Computed values

formula	symmetry	lab value	theory	volume per atom [A^3/atom]
PbBrI	Pnma	-	PET-MAD-S 1.6+D3(BJ) (machine-learned potential)	34.0
NbIrPb	#216	-	MS2	20.4
Sc$_{6}$Al$_{2}$O	#225	-	r2SCAN+rVV10	19.0
Sr$_{3}$Sn$_{2}$GeF$_{18}$	#155	-	r²SCAN	16.2
Cd$_{3}$Zn$_{2}$S$_{3}$Te$_{2}$	#119	-	Stillinger-Weber (force field)	26.1
Mg$_{2}$Cd$_{2}$HgS$_{5}$	#8	-	MACE-MPA-0 (machine-learned potential)	25.1
Rh$_{4}$CuNiAl$_{6}$	#12	-	PET-OMat-S (machine-learned potential)	13.3
Hf$_{6}$PtSe$_{2}$	#189	-	r²SCAN	19.5
NiPdTl$_{12}$	#139	-	MACE-MPA-0 (machine-learned potential)	28.5
Cd$_{3}$Hg$_{2}$S$_{5}$	#44	-	HSE06	25.8
Ni$_{5}$GeS$_{2}$	#139	-	r2SCAN+rVV10	13.3
RbDyO$_{2}$	#166	volume 16.96 Å³/atom (diffraction)	r²SCAN	17.1
BaLaAsSe	#160	-	B3PW91	33.0
SmBiO$_{2}$Br$_{2}$	#99	-	PBEsol	20.3
ScIrCoIn	F-43m	-	PBEsol	15.4
Pd$_{2}$InPb$_{3}$	#42	-	PBEsol	22.1
Ag2ZnSiS4	C2	-	PBEsol	20.2
Cu$_{3}$VSSe$_{3}$	#160	-	HSE06	22.1
Ge$_{3}$C	#44	-	PBEsol	17.2
CoPt$_{2}$Ni	#166	-	r²SCAN	13.4
MgSnO3	R3c	-	MACE-MPA-0 (machine-learned potential)	11.5
Ba$_{3}$SrO$_{4}$	#38	-	optPBE-vdW	26.3
Mn$_{3}$FeBC$_{3}$	#6	-	PBEsol	8.2
ZrSe2	P63mc	-	r2SCAN+D3(BJ)	25.9
TiRuIr$_{2}$O$_{8}$	#44	-	PBEsol	10.5
Ni2TlSe2	I4/mmm	volume 20.28 Å³/atom (diffraction)	PBEsol	19.0
Au$_{2}$CuAgIn$_{4}$Te$_{8}$	#38	-	MS-PBEl	32.6
MgZr$_{3}$Pt$_{2}$PdAl$_{2}$	#38	-	r²SCAN	18.1
Cs$_{2}$AgBi	#63	-	PBEsol	42.1
TlCoCl$_{3}$	#194	-	PET-OMat-S (machine-learned potential)	25.1
Sn$_{4}$P$_{5}$N$_{3}$	#146	-	PBEsol	16.8
Ag	#63	Ag (Fm-3m): volume 17.06 Å³/atom (diffraction)	EAM (force field)	17.2